In the lab, Zr3O (P6322) shows a = 5.617, c = 5.185 Å (powder, doped, neutron diffraction). We ran r²SCAN on Zr3O in P6_322 (-1.5% (11-20) biaxial strain) and found that its lattice constant c is 5.119 Å, its density is 6.800 g/cm³, its mean distance to the nearest neighbour is 2.250 Å, its shortest distance from Zr to its first shell of neighbours is 2.249 Å, its longest distance from Zr to its first shell of neighbours is 2.288 Å and its strain normal to the (11-20) plane is 1.411 %.
When HfTiGe2O8 in I-4 (+0.8% biaxial strain in the (001) plane) is calculated with rSCAN, the calculated smallest direct gap is 2.916 eV.
When CoNbTa2Zr2 in C2/m (under uniaxial strain of -1% in the [001] direction) is calculated with r²SCAN, the longest distance from Zr to its first shell of neighbours is 3.390 Å and the mean transverse strain is 0.324 %.
When Zn2Ba4PNAs2 in Pm (-1.5% (001) biaxial strain) is calculated with r²SCAN, the lattice constant a is 7.236 Å, the lattice constant b is 4.229 Å, the lattice constant c is 9.674 Å, the density is 5.116 g/cm³, the mean distance to the nearest neighbour is 2.491 Å and the shortest distance from N to its first shell of neighbours is 1.918 Å.
We ran r²SCAN on Cd3Mg3S2Te4 in Pm and found that its hole mass (harmonic mean over directions) is 0.398 m_e.
When Zr2S in P6_3/mmc (under an applied pressure of 7.5 GPa) is calculated with PBEsol, the volume is 18.7 Å³/atom.
We ran LDA on RbPbI3 in R-3c (remark: doubtful: the result may have an error that comes from the set-up or the analysis) and found that its mean electron effective mass is 0.26 m_e.
Experiment gives SiC (alpha, wurtzite, P63mc) an electron mass of 0.6 m_e (300 K). We ran GFN1-xTB (tight binding) on 27R-SiC in R3m and found that its mean electron effective mass is 0.58 m_e.